According to MACE-MPA-0 (machine-learned potential), spinel FeCo2S4 has a lowest Γ-point phonon frequency excluding acoustic modes (imaginary reported as negative) of 120.9 cm-1.
At the PET-OMAD-S (machine-learned potential) level, 2H-InAs shows a lowest Γ-point phonon frequency excluding acoustic modes (imaginary reported as negative) of 40.42 cm-1.
At the SevenNet-0 (machine-learned potential) level, ScBP2 in #38 shows a lowest Γ-point phonon frequency excluding acoustic modes (imaginary reported as negative) of -426.6 cm-1.
According to LDA, Sb2S3 in R-3m has a lowest Γ-point phonon frequency excluding acoustic modes (imaginary reported as negative) of 60.76 cm-1.
According to PET-OMAD-S (machine-learned potential), In4Ga2Sb3As3 in Cm has a lowest Γ-point phonon frequency excluding acoustic modes (imaginary reported as negative) of 35.39 cm-1.
At the SevenNet-0 (machine-learned potential) level, BaZrO2F2 in R3m shows a lowest Γ-point phonon frequency excluding acoustic modes (imaginary reported as negative) of 61.75 cm-1.
According to LDA, a 2D slab of GeS (+2.4% uniaxial strain in its plane, at right angles to a shortest lattice vector) has a lowest Γ-point phonon frequency excluding acoustic modes (imaginary reported as negative) of 78.80 cm-1.
According to LDA, rutile GeO2 in P42/mnm (at 16 GPa) has a lowest Γ-point phonon frequency excluding acoustic modes (imaginary reported as negative) of 113.2 cm-1, a mean high-frequency relative permittivity of 4.043, a zero-frequency electronic refractive index (directional average) of 2.011 and a signed birefringence (n_ε − n_ω) of 0.079. As measured, GeO2 (P42/mnm) at ambient pressure has an electronic permittivity of 4.1 (in the basal plane). As measured, GeO2 (crystalline, 6-coordinated Ge, P42/mnm) at ambient pressure has a refractive index of 2.016 (at 589 nm, mean over crystal directions if anisotropic). As measured, GeO2 (hexagonal, P3121) at ambient pressure has a size of the birefringence of 0.04.
According to PW91, InBAsSb in #156 has a lowest Γ-point phonon frequency excluding acoustic modes (imaginary reported as negative) of 44.96 cm-1.
According to LDA, Ge2SSe in P4/mmm has a lowest Γ-point phonon frequency excluding acoustic modes (imaginary reported as negative) of -111.6 cm-1.
At the MACE-MPA-0 (machine-learned potential) level, NaP in #123 shows a lowest Γ-point phonon frequency excluding acoustic modes (imaginary reported as negative) of 121.3 cm-1.
According to PET-OMat-S (machine-learned potential), HfZrFe2Al2 in #189 has a lowest Γ-point phonon frequency excluding acoustic modes (imaginary reported as negative) of 69.25 cm-1.
According to revPBE, Cd2SSe in #115 (on the lattice of Hg2SSe) has a lowest Γ-point phonon frequency excluding acoustic modes (imaginary reported as negative) of 51.84 cm-1.
At the SevenNet-l3i5 (machine-learned potential) level, ZrMoS8 in P422 shows a lowest Γ-point phonon frequency excluding acoustic modes (imaginary reported as negative) of 76.73 cm-1.
According to rigid-ion Morse (force field), rutile SnO2 (+2.4% biaxial strain in the (110) plane) has a lowest Γ-point phonon frequency excluding acoustic modes (imaginary reported as negative) of 164.6 cm-1.
At the PET-OMat-S (machine-learned potential) level, Ta2NbAsO10 in #6 shows a lowest Γ-point phonon frequency excluding acoustic modes (imaginary reported as negative) of -75.59 cm-1.